Compound  Space group  Case  Theory  Remark  Result  experiment
BN  P$\bar{6}$m2  -  rev-vdW-DF2  -  G$_H$ 96.29 GPa; VRH-averaged elastic modulus E 235.0 GPa; E − E(R3m) 0.07 meV atom⁻¹  BN (cubic, F-43m): shear modulus 409 GPa (isotropic average); BN (hexagonal, P63/mmc): Young's modulus 35 GPa (ceramic, hot-pressed, perpendicular to pressing direction)
Pb$_3$ZrSn$_2$O$_9$  Cmmm  -  DFT-PBEsol  -  E$_{form}$ -1.8 eV per atom  -
CuPtSb  F$\bar{4}$3m  -  DFT (LDA)  -  incompressibility 149 GPa  -
InGaNAs  R3m  biaxially strained by +2.4% in the (0001) plane  DFT-PBEsol  -  average DOS within approximately ±0.2 eV of the Fermi level 0.258 states/eV per atom  -
CuF2  -  sheet, +1.2% biaxial strain in its plane  PBEsol+U  -  valence band maximum below the vacuum level 8.8 eV  -
InVSe$_4$  P2$_1$/c  spins antiparallel between neighbouring (001) planes  DFT (LDA)  -  average DOS within approximately ±0.4 eV of the Fermi level 0.667 states/eV per atom; maximum spin magnetic moment on a single atom 0.650 μ_B  -
CaTiAsBr  Pmm2  on the lattice of CaTiAsI  revPBE  doubtful  average DOS within approximately ±0.2 eV of the Fermi level 0.304 states/eV per atom; electron spin polarization in an energy window around E$_F$ 99.78 %  -
SrCaPt$_3$O$_8$  R3m  under uniaxial strain of -1.6% in the [11$\bar{2}$0] direction  HSE06@PBE  -  calculated E$_g$^dir 2.676 eV  -
Mg$_{10}$GeBi  C2  biaxially strained by +2.4% in the (001) plane  DFT-PBE  -  average DOS within approximately ±0.4 eV of the Fermi level 0.440 states/eV per atom; average in-plane normal stress (+ tensile, − compressive) 1.202 GPa  -
W2Se3Te  Imm2  -1% biaxial strain in the (010) plane  PBE+D3(BJ)  doubtful  average electron effective mass 0.41 m₀  -
L12 AuAg$_3$  -  -  DFT-r2SCAN  -  average DOS within approximately ±0.2 eV of the Fermi level 0.258 states/eV per atom  -
TiWPtCu  P4mm  -  EAM (force field)  doubtful: it relaxed to a cell whose proportions differ from the given one's by over 8%  G$_H$ 50.60 GPa; VRH-averaged elastic modulus E 138.9 GPa; elastic stiffness c11 218.0 GPa; elastic stiffness c12 156.2 GPa; elastic stiffness c13 171.5 GPa; elastic stiffness c33 199.9 GPa  -
CoNiSi4  R-3m  -  DFT-r2SCAN  -  average DOS within approximately ±0.2 eV of the Fermi level 0.166 states/eV per atom  -
GeSi$_5$N$_8$  Pm  biaxially strained by -1% in the (001) plane  DFT-PBEsol  doubtful  total energy per atom referenced to zero strain 3.080 meV atom⁻¹  -
In$_2$Ga$_2$P$_3$Sb  Amm2  -  PET-OMat-S (machine-learned potential)  -  G$_H$ 30.04 GPa; VRH-averaged elastic modulus E 76.39 GPa; VRH Poisson's ratio 0.271; Vickers hardness predicted by an empirical model 4.536 GPa; v$_L$ (polycrystal) 4.517 km/s; polycrystalline transverse sound velocity 2.530 km/s  -
Sn$_3$MoSe$_8$  Pmm2  -  rev-vdW-DF2  -  E$_{form}$ -0.2 eV per atom  -
ScGa$_2$AlO$_6$  R3  -  DFT-PBE  -  V/N 10 Å³ per atom  -
La$_5$Si$_5$I$_3$  C2/m  biaxially strained by -2% in the (001) plane  PET-OMat-S (machine-learned potential)  -  total energy per atom referenced to zero strain 5.486 meV atom⁻¹; average in-plane normal stress (+ tensile, − compressive) -1.526 GPa  -
Ru2Cu3  R-3m  -0.5% biaxial strain in the (0001) plane  DFT-PBEsol  -  V/N 12 Å³ per atom  -
GaSe  C2/m  -  GW (G₀W₀@PBE)  -  calculated bandgap 1.6 eV  GaSe (ε): band gap 2.0 eV (298 K, direct)
MgSnN$_2$  R3m  -  PET-OMAD-S+D3(BJ) (machine-learned potential)  -  elastic stiffness c44 45.20 GPa; VRH Poisson's ratio 0.307; v$_L$ (polycrystal) 6.250 km/s; polycrystalline transverse sound velocity 3.301 km/s; Debye characteristic temperature from elastic data 458.6 K  -
Ni$_2$PAs  Amm2  +4.5% strain along [010], no Poisson relaxation  PET-OMat-S (machine-learned potential)  -  total energy per atom referenced to zero strain 16.88 meV atom⁻¹; σ$_{uniaxial}$ (tensile > 0) 8.665 GPa  -
rock-salt KCl  Fm-3m  -  DFT-r2SCAN  -  V/N 31 Å³ per atom  volume 31.08 Å³/atom (298 K, diffraction)
ZrMoS5  Pm  -  DFT-PBE  -  average nearest-neighbor distance at the 6-coordinate Zr site 2.560 Å  -